First-principles data

Task: estimate the SOGGA result for TaWV2C4 (space group P3m1, No. 156).
Answer: formation energy -0.2 eV per atom

Q: What does evGW0@r2SCAN give for IrPS (space group P213, No. 198) (+3.6% uniaxial strain along [001], other dimensions held)?
A: The calculated band gap is 2.3 eV.

Q: What does HSE give for Ruddlesden–Popper Sr3Ti2O7 (+0.75% shear strain between [100] and [001])?
A: The calculated smallest direct gap is 3.712 eV.

Task: estimate the r²SCAN result for Zn3CdO2S2 (space group C2, No. 5) (+2% biaxial strain in the (001) plane) (remark: without LO-TO splitting).
Answer: highest zone-center phonon 457 cm⁻¹

Experimentally, AgAl (R-3m) has a volume of 17.18 Å³/atom (diffraction).
Task: estimate the SevenNet-l3i5 (machine-learned potential) result for AgAl (space group P213, No. 198).
Answer: volume 17 Å³ per atom

Q: What does SCAN give for HfAuAl (space group F-43m) (+0.5% biaxial strain in the (001) plane)?
A: The volume is 20 Å³ per atom.

Task: estimate the r²SCAN result for Cs2Na2OI2 (space group I4/mmm, No. 139) (remark: doubtful).
Answer: hole mass (harmonic mean over directions) 2.397 m_e

Q: What does RPA@r2SCAN give for Mg2SiGeO6 (space group C2/m)?
A: The formation energy is -2.6 eV per atom.

Task: estimate the GGA-PBEsol result for Sn2O3 (tin sesquioxide) (space group R-3, No. 148).
Answer: mean electronic relative permittivity 4.741, long-wavelength refractive index (mean over directions) 2.177 and birefringence (extraordinary less ordinary index) -0.104

Task: estimate the MACE-MPA-0+D3(BJ) (machine-learned potential) result for BaSr2Pb3S6 (space group C2/m).
Answer: lowest optical phonon at the zone centre (negative if imaginary) 47.18 cm⁻¹

In experiments on GeSb2Te4 (layered tetradymite-like, R-3m), the formation enthalpy is -79.14 kJ/mol (298 K, silver-saturated, extrapolated from 455-505 K, EMF of galvanic cells).
Task: estimate the r2SCAN+rVV10+SOC result for GeSb2Te4 (GST124) (space group R3m, No. 160).
Answer: formation energy -0.1 eV per atom

Task: estimate the GGA-PBEsol result for GaAl2Ge (space group R3m).
Answer: volume 19 Å³ per atom